Calculated properties

Task: estimate the DFT-LDA result for C substituting for N (next to 4 In) in In4GaN5 in I-4 (1 in 15) (remark: doubtful: it includes the strain energy of another functional's geometry).
Answer: substitutional energy 3.87 eV

Q: What does r2SCAN meta-GGA give for L10 TiRh?
A: The cell volume per atom is 14.8 Å3/atom.
In experiments on TiRh (P4/mmm), the volume is 14.95 Å³/atom (diffraction).

Q: What does N12 give for brownmillerite Ca2Al2O5?
A: The electron band mass is 0.50 m_e.

Q: What does DFT (PBEsol) give for Bi substituting for Hg (next to 4 Se) in Cs2Hg3Se4 in C2/m (1 in 12)?
A: The calculated width of the largest electronic gap close to EF is 1.044 eV and the calculated E_gap (HOMO-LUMO) is 0.000 eV.
Experiment gives undoped Cs2Hg3Se4 (Ibam) a band gap of 2.6 eV.

Task: estimate the r2SCAN meta-GGA result for Br substituting for I in a sheet of Ca2MnI6 (1 in 24).
Answer: lattice parameter a 7.603 Å, thickness between the outermost atoms 3.533 Å, doped-site bond distance d_avg, averaged over the 3 nearest neighbours 2.862 Å and relative variation of the area per atom -0.557 %

Task: estimate the DFT (PBEsol) result for Sc3Ru2Cu in P4/mmm (remark: without LO-TO splitting).
Answer: highest optical phonon frequency at Γ 308 1/cm

Task: estimate the PET-OMat-S (machine-learned potential) result for SnVPtS6 in Cm (remark: doubtful: it includes the strain energy of another functional's geometry).
Answer: formation energy per atom -0.45 eV/atom

Q: What does DFT (PBEsol) give for substitutional germanium on the silicon site (GeSi) in C54-TiSi2 (1 in 24)?
A: The electronic density of states near the Fermi level (within about 0.4 eV) is 0.370 states/eV per atom.